Calculated properties

Calculations on the (105) surface of Mg6Au3Sn in P4/mmm with PBEsol yield a surface energy γ of 0.8 J/m^2.
With r2SCAN, we obtain for CaLa2O4 in I-42d, No. 122 a formation enthalpy of -3.5 eV atom⁻¹.
With r²SCAN, with HSE06's ε∞, we obtain for YTiRuO6 in P21/c a top of the phonon spectrum at Γ with the LO–TO correction applied of 822 cm-1 and a static birefringence of 3.22.
Calculations on Sc4O3 in Pm-3m with r2SCAN yield a net magnetization of 0.0 μB per atom.
With r2SCAN, we obtain for Ca3Al2Ge3O12 in Ia-3d an optical dielectric constant calculated with r2SCAN of 3.29.
With a fit to the RPA's screening (on r²SCAN's bands), we obtain for gamma-selenium(IV) oxide in Pmc21, No. 26 a range-separation parameter μ of 1.34 Å⁻¹.
Calculations on Rb3MgTiBr9 in P6322, No. 182 with r²SCAN with independent particles and HSE06's gap, where absorption reaches 1 per μm yield a photon energy at α = 1 × 10⁴ cm⁻¹ of 2.92 eV.
With r²SCAN+U, we obtain for P2-sodium cobalt oxide (temperature: 300, grain: 20) a lattice thermal conductivity along the most conductive direction at 300 K (BTE, r2SCAN+U) of 54.30 W m⁻¹ K⁻¹, an average lattice thermal conductivity of the isotopically pure crystal at 300 K (BTE, r2SCAN+U) of 40.40 W m⁻¹ K⁻¹, a r2SCAN+U BTE 4ph share of heat-carrying phonon scattering at T = 300 K of 8.0 %, a mean free path at which the normalized cumulative κph reaches 0.5 at 300 K in r²SCAN+U BTE calculations of 45.9 nm, a κL along a at 300 K (BTE, r2SCAN+U) of 54.30 W m⁻¹ K⁻¹ and a b-axis lattice thermal conductivity κl at T = 300 K from Boltzmann transport theory at the r²SCAN+U level of 54.30 W m⁻¹ K⁻¹. As measured, NaCoO2 (R-3m) has a thermal conductivity of 37 W/(m K) (in the basal plane, 300 K).
With r²SCAN+rVV10, we obtain for TiP2O7 in P4bm a volume per atom of 14 A^3/atom.
With r2SCAN, we obtain for D022 TaNi3 a K0 of 244 GPa.
With HSE06, we obtain for Cs2Nd2(SeO3)(TeO3)I4 in P1, No. 1 (remark: 4f levels left out) a calculated Eg^dir of 4.21 eV and a calculated Eg^SOC of 3.87 eV.
Calculations on the (101) facet of SrOs2RhIrB4 in P2, No. 3 with r2SCAN yield a work function φ of 2.9 eV.
With r2SCAN, we obtain for the (101) facet of V4NiB4 in Immm, No. 71 a work function φ of 4.6 eV.
With r2SCAN, we obtain for Fe3Ni in Cmmm, No. 65 a K0 of 182 GPa.
With PBEsol, we obtain for NaCa3Zr4N8 in R-3m, No. 166 a modulus of rigidity (G) of 109 GPa and a tensile modulus of 268 GPa.
Calculations on Si(CN2)2 in Pn-3m with HSE06 yield a calculated band-gap energy of 5.6 eV.